Simulation summary

r2SCAN+rVV10 run on CsCl-type PdAl, (001) biaxial strain, ε = -1.2% finished: density of states within about 0.2 eV of the Fermi energy = 0.299 states/eV per atom, Fermi velocity averaged over the Fermi surface = 10.97 10⁵ m/s
PET-OMat-S (machine-learned potential) run on BaMg2Zn2 (space group Cmmm, No. 65) finished: wavenumber of the lowest-lying optical phonon at the Brillouin zone centre (negative if imaginary) = 55.23 cm^-1
r²SCAN run on Rh4SiP (space group R-3m, No. 166) finished: E_f = -0.81 eV/atom
CAM-B3LYP run on ordered Mg0.75Zn0.25O (space group P-6m2, No. 187) finished: calculated direct band gap = 7.669 eV
PET-OMAD-S (machine-learned potential) run on CdGa4As4S (space group R3m, No. 160) finished: κ_l,avg (300 K) = 13.43 W m⁻¹ K⁻¹, lattice thermal conductivity κ_⊥ (normal to c) at room temperature = 15.47 W m⁻¹ K⁻¹, lattice thermal conductivity parallel to c (300 K) = 9.358 W m⁻¹ K⁻¹, average lattice thermal conductivity of the isotopically pure crystal at room temperature = 13.70 W m⁻¹ K⁻¹
GGA-PBEsol run on LaLuCo2Si2 (space group Imma, No. 74), ε_[100] = +1.2%, uniaxial finished: density of states within about 0.4 eV of the Fermi energy = 0.759 states/eV per atom, strain energy = 0.876 meV per atom, σ (uniaxial, tension positive) = 1.078 GPa
r2SCAN+SOC run on Sn2PbSi (space group P3m1, No. 156), at 1.5 GPa finished: density of states within about 0.2 eV of the Fermi energy = 0.165 states/eV per atom
GGA-PBEsol run on YAuTe2 (space group R-3m, No. 166) finished: volume per atom = 36.0 Å³/atom
PET-OMAD-S (machine-learned potential) run on CsGaH2 (space group Cmcm, No. 63) finished: modulus of rigidity (Hill average) = 7.81 GPa, Young's modulus (Voigt–Reuss–Hill average) = 20.35 GPa, Poisson's ratio ν_H in the Hill approximation = 0.302, polycrystalline longitudinal elastic wave velocity v_l = 2.643 km s⁻¹, v_t (polycrystal) = 1.407 km s⁻¹, θ_D from elastic constants = 168.2 K
DFT-LDA run on LaCuO3 (space group Ama2) finished: hole conductivity effective mass (directional harmonic mean) = 2.727 m0
r²SCAN run on Mg3BiI3 (space group Pm, No. 6) finished: electron effective mass = 0.22 m0
DFT-LDA run on B19 VPt (space group Pmma, No. 51) finished: volume per atom = 13.5 Å³/atom [expt.: VPt (P4/mmm): volume 14.08 Å³/atom (diffraction)]